According to DFT (r2SCAN), SrCu2Si2 (I4/mmm) has a share of sunlight that a flat surface absorbs of 44 %, a plasmonic quality −ε1/ε2 at 800 nm of 0.72, a reflectance at 800 nm of 59 %, a transmittance of daylight through a film 10 nm thick of 43 % and a contrast of the reflectance between polarisations at 800 nm of 25 points.

According to an independent-particle absorption spectrum (r2SCAN, shifted to HSE06's gap), CsTaF6 (R-3) (gap: HSE06, wavelength: 589, thickness: 500) (remark: on HSE06's gap) has an absorption coefficient at 589 nm of 0.00 per μm, a limiting solar efficiency of a film 500 nm thick of 0.0 %, a refractive index at 589 nm of 1.50, a birefringence at 589 nm of 0.012 and a Abbe number of 73.6.

At the Slack's formula on r2SCAN's elastic constants level, orthorhombic PdAu2O4 (Cmmm) shows a lattice thermal conductivity at 300 K by Slack's formula of 1.3 W/(m K).

At the DFT (r2SCAN) level, orthorhombic Al2O3 (Pna21) shows a volume of 9 Å³/atom. Experiment gives Al2O3 (Pna21) a volume of 8.97 Å³/atom (diffraction).

At the GW (G0W0 from r2SCAN) level, orthorhombic Ca2MgP2 (Pnma) (start: r²SCAN) shows a calculated band gap of 2.5 eV.

At the hybrid DFT (HSE06) level, NaAg(IO3)2 (P21/c) shows a calculated least direct gap of 4.16 eV.

At the DFT (r2SCAN) level, Ac3PdPt2Sn3 (P-62m) shows a volume of 26 Å³/atom.

At the DFT (r2SCAN) level, trigonal Tl2MgS2 (P-3m1) shows a net magnetic moment of 0.0 μB/atom.

According to Boltzmann equation in PET-MAD, on a structure that the potential relaxed and DFT didn't, AgLaSe2 (P-421m) (temperature: 300) has a mean lattice thermal conductivity at 300 K by the Boltzmann equation in a learned potential of 0.99 W/(m K), a lattice thermal conductivity in its best direction at 300 K by the Boltzmann equation in a learned potential of 1.05 W/(m K), a lattice thermal conductivity in its worst direction at 300 K by the Boltzmann equation in a learned potential of 0.96 W/(m K), a ratio of the best direction's lattice thermal conductivity to the worst's at 300 K by the Boltzmann equation in a learned potential of 1.10, a mean lattice thermal conductivity with one isotope of each element at 300 K by the Boltzmann equation in a learned potential of 0.99 W/(m K) and a mean width of the phonons, as a share of their frequency, at 300 K by the Boltzmann equation in a learned potential of 5.5 %.

At the DFT (r2SCAN) level, cubic Ac2OsTe (Fm-3m) shows a volume of 30 Å³/atom.

At the DFT (r2SCAN) level, tetragonal LiMg2Hg2 (P4/mbm) shows a net magnetic moment of 0.0 μB/atom.

According to DFT (r2SCAN), orthorhombic RbSeO2F (P212121) has a highest vibration at Γ, without the longitudinal shift of 907 cm⁻¹, a strongest Raman line between 120 and 400 cm⁻¹ of 298 cm⁻¹, a scattering efficiency of the strongest Raman line between 120 and 400 cm⁻¹ of 29.2 10⁻⁹ per cm and steradian, a scattering efficiency of all the Raman lines between 120 and 400 cm⁻¹, longitudinal ones aside of 146.4 10⁻⁹ per cm and steradian and a share of the strongest Raman line between 120 and 400 cm⁻¹ in the spectrum's area of 4 %.

At the r2SCAN with independent particles and r2SCAN's gap, at long wavelengths level, LiBa2Fe2N3 (C2/c) (gap: own, wavelength: 589, thickness: 500) shows a long-wave refractive index by independent particles of 3.20 and a long-wave birefringence by independent particles of 0.723.

At the HSE06 with spin-orbit coupling level, SrBi2Po4 (R-3m) shows a band gap by HSE06 with spin-orbit coupling of 0.00 eV, an inversion energy by HSE06 (negative if inverted) of -0.66 eV and a topological band gap by HSE06 of 0.00 eV.

According to hybrid DFT (HSE06), monoclinic HgBO2 (C2) has a calculated least direct gap of 4.21 eV and a density of 5.65 g/cm³.

At the DFT (r2SCAN) level, trigonal CuSbSe2 (P3m1) shows a volume of 24 Å³/atom.